compound & space group & case & functional & remark & V/N [A^3/atom] & experiment \\
\hline
B20 cobalt monosilicide & - & +1% strain applied along the [111] axis & OFR2 & - & 10.5 & - \\
Y5Se7 & C2/m & - & DFT (PBEsol) & - & 25.1 & - \\
AgRh5 & Cmmm & - & HSEsol & - & 13.7 & - \\
Cr2S3Se & P3m1 & - & PET-OMat-S+D3(BJ) (machine-learned potential) & - & 16.0 & - \\
Ta2NbW8 & C2/m & at 6 GPa & DFT (r2SCAN) & - & 16.1 & - \\
Sn5Fe & I4/mcm & - & DFT (PBEsol) & - & 23.1 & - \\
orthorhombic molybdenum hexafluoride & - & -0.75% strain applied along the [001] axis & rev-vdW-DF2 & - & 14.5 & unstrained MoF6 (Pnma): volume = 14.16 Å³/atom (diffraction) \\
Cu2LuSi & Cmcm & (100)-plane biaxial strain: +1% & DFT (r2SCAN) & - & 15.6 & - \\
NaH2I & P21/m & - & r2SCAN+D3(BJ) & - & 23.1 & - \\
dicalcium aluminate & Ima2 & at 4 gigapascals & DFT (r2SCAN) & - & 11.0 & - \\
NiCo2TiSi5 & P3m1 & +1.6% strain applied along the [11-20] axis & DFT-LDA & - & 12.9 & - \\
In4GeP2Te & I-42m & - & DFT-LDA & - & 28.1 & - \\
C6H4F8N2O6 & P-1 & -0.5% uniaxial strain along [100] & HSE06+D3 & - & 10.7 & unstrained C6H4F8N2O6 (P-1): volume = 11.69 Å³/atom (293 K, diffraction) \\
Hg3ZnS4 & Amm2 & - & MACE-MPA-0 (machine-learned potential) & - & 25.2 & - \\
Hg2PdTi & P4/mmm & - & MS-PBEl & not the ground state & 18.4 & - \\
Mo2Nb2CN2 & Imm2 & - & hybrid DFT (HSE06) & - & 11.3 & - \\
Ge3Bi2Se2Te4 & R3m & - & rev-vdW-DF2 & - & 28.8 & - \\
β-bismuth ferrite & - & at 4 gigapascals & DFT (PBEsol) & not the ground state; doubtful & 11.0 & BiFeO3 (R3c) at ambient pressure: volume = 12.48 Å³/atom (diffraction) \\
SnZnK2Se4 & I-42m & - & DFT (PBEsol) & - & 26.5 & - \\
Sr3Zn4Si2 & C2/m & - & WC & - & 23.4 & - \\
Pd5Zr3 & P4/mmm & +2.25% strain applied along the [110] axis & DFT (PBEsol) & - & 17.3 & - \\
W2AlInSe8 & Cm & - & DFT (r2SCAN) & - & 22.9 & - \\
AlGaInTe3 & Cm & (001)-plane biaxial strain: +1.6% & PET-MAD-S 1.6+D3(BJ) (machine-learned potential) & - & 33.2 & - \\
GaZn2Pt & P6_3/mmc & - & PET-OMat-S (machine-learned potential) & - & 16.2 & - \\